## Sn2PbO3 in #11
PBE+D3(BJ) results
remark: doubtful: it includes the strain energy of another functional's geometry
formation energy: -1.3 eV/atom

## Bi2Ca in #63
LDA results
remark: doubtful: it includes the strain energy of another functional's geometry
formation energy: -0.6 eV/atom

## wurtzite InN in #186
LDA results
formation energy: -0.2 eV/atom
lab value: formation enthalpy = -4.8 kcal/mol, or -0.104 eV/atom (298 K)

## ordered Sb2Se0.5Te2.5 in #12, 2D form, 1 ML
PET-OMat-S (machine-learned potential) results
remark: doubtful: it includes the strain energy of another functional's geometry
formation energy: -0.2 eV/atom

## AlSc5N6 in #12
PBE results
formation energy: -1.7 eV/atom

## ordered CdSe0.5Te0.5 in #31
PET-OMat-S (machine-learned potential) results
formation energy: -0.5 eV/atom

## Sb3GaSe4Te2 in Cm
vdW-DF-C09 results
formation energy: -0.3 eV/atom

## 3C-GaP
WC results
formation energy: -0.4 eV/atom
lab value: formation enthalpy = -102.5 kJ/mol (zincblende, 300 K)

## ordered Hf0.75Ti0.25O2 in #71
SevenNet-l3i5 (machine-learned potential) results
formation energy: -3.4 eV/atom

## CuAuTi2 in #99
PW91 results
remark: doubtful: it includes the strain energy of another functional's geometry
formation energy: -0.3 eV/atom

## GeBi2Se2Te2 in R-3m
PBEsol results
formation energy: -0.1 eV/atom

## ordered Zr0.5Ti0.5O2 in #26
PBE results
formation energy: -3.2 eV/atom
lab value: ZrTiO4 (orthorhombic alpha-PbO2 type, disordered, Pbcn): formation enthalpy = -2015 kJ/mol (powder, 298 K, oxide-melt solution calorimetry with tabulated oxide enthalpies)

## InSiGeNbO8 in #119
SevenNet-l3i5+D3(BJ) (machine-learned potential) results
formation energy: -2.1 eV/atom

## alpha-GeS, 2D form, 1 ML
MACE-MPA-0 (machine-learned potential) results
remark: doubtful: it includes the strain energy of another functional's geometry
formation energy: -0.2 eV/atom

## Sr3BaF4Cl4 in #107
SevenNet-l3i5+D3(BJ) (machine-learned potential) results
formation energy: -3.4 eV/atom

## AgLi3PCl in #160
PBEsol results
formation energy: -0.7 eV/atom

## NbTaLi2O6 in #5
MACE-MPA-0+D3(BJ) (machine-learned potential) results
formation energy: -2.7 eV/atom

## In2Te3 in #44
PBE results
formation energy: -0.3 eV/atom
lab value: In2Te3 (F-43m): formation enthalpy = -47 kcal/mol, or -0.408 eV/atom (298 K)

## VHf2WO8 in #21
PBEsol results
formation energy: -2.8 eV/atom

## WS2 in P63/mmc
PBE+D3(BJ) results
formation energy: -1.0 eV/atom
lab value: formation enthalpy = -259.4 kJ/mol (C7, 298.15 K)

## AuPt3ZrLu in #8
r2SCAN results
remark: doubtful: it includes the strain energy of another functional's geometry
formation energy: -1.0 eV/atom

## Ni2B in #140
PBE+rVV10L results
remark: doubtful: it includes the strain energy of another functional's geometry
formation energy: -0.3 eV/atom
lab value: formation enthalpy = -63.8 kJ/mol (tetragonal, 298 K)

## HgZnCu4Si2Se8 in #5
PBEsol results
remark: doubtful: it includes the strain energy of another functional's geometry
formation energy: -0.3 eV/atom

## Cd2AsCl in P3m1
LDA results
remark: doubtful: it includes the strain energy of another functional's geometry
formation energy: -0.3 eV/atom

## ordered W0.5Mo0.5Si2 in #12
revPBE results
remark: doubtful: it includes the strain energy of another functional's geometry
formation energy: -0.4 eV/atom

## NbTiCN in #156
PET-OMat-S (machine-learned potential) results
formation energy: -0.8 eV/atom

## WK2Br6 in #225
PBE results
formation energy: -1.1 eV/atom
lab value: WK2Br6 (phase not stated): formation enthalpy = -1.249 eV/atom (single crystal, 298 K)

## Sc2Al3InN6 in C2/m
PET-MAD-S 1.6 (machine-learned potential) results
formation energy: -1.3 eV/atom

## AlIn3Ga2As6 in P1
PBEsol results
formation energy: -0.3 eV/atom

## CdZn4Se5 in I-4m2
PBEsol results
formation energy: -0.6 eV/atom

## Zr2GeSiO8 in #82
PBE results
remark: doubtful
formation energy: -2.8 eV/atom

## CdNiTiTe4 in R3m, sheet, 1 layer
LDA results
formation energy: -0.2 eV/atom